At the PBEsol+D3(BJ) level, the (11-20) surface of ZnSiN2 in P3m1 (6.1 Å film) shows an E_vac − E_CBM of 4.11 eV.
At the PBE+D3(BJ) level, the (11-20) surface of Mg3ZnSe4 in R-3m (7.6 Å film) shows an E_vac − E_CBM of 3.63 eV.
According to GGA-PBE, a zincblende aluminum monophosphide(110) slab (3.9 Å slab) has an E_vac − E_CBM of 3.76 eV.
Experimentally, GeS (Pnma) has an electron affinity of 4.11 eV (photoemission ionisation energy minus band gap). According to HSE06@PBE, an isolated sheet of alpha-germanium(II) sulfide (layer number N = 1) has an E_vac − E_CBM of 3.03 eV.
According to DFT-LDA, a (001) film of CaCl2 (about 10 Å thick) has an E_vac − E_CBM of 2.11 eV.
At the GGA-PBE level, a cubic titanium disulphide(001) slab (4.8 Å slab) shows an E_vac − E_CBM of 5.28 eV.
According to rev-vdW-DF2, an isolated sheet of Janus PtSSe in No. 156 (2 layers thick) (remark: doubtful) has an E_vac − E_CBM of 5.49 eV.
At the GGA-PBEsol level, a rhombohedral InAlN₂(112̄0) slab in No. 160 (9.9 Å slab) shows an E_vac − E_CBM of 4.36 eV.
According to PBE+D3(BJ), a sheet of Mo2S3Se in C2/m (2 layers) has an E_vac − E_CBM of 3.93 eV.
According to PBE0@PBE, an isolated sheet of monoclinic BiSb₃Se₂Te₄ in No. 8 (2 layers thick) (remark: doubtful) has an E_vac − E_CBM of 4.06 eV.
According to HSE06@PBE, the (110) surface of hafnon (hafnium(IV) silicate) (9.3 Å slab) has an E_vac − E_CBM of 2.87 eV.
In experiments on LiNbO3 (R3c), the electron affinity is 1.5 eV. At the GGA-PBEsol level, the (001) surface of monoclinic LiNbO₃ (lithium metaniobate) in No. 15 (14.7 Å slab) shows an E_vac − E_CBM of 3.48 eV.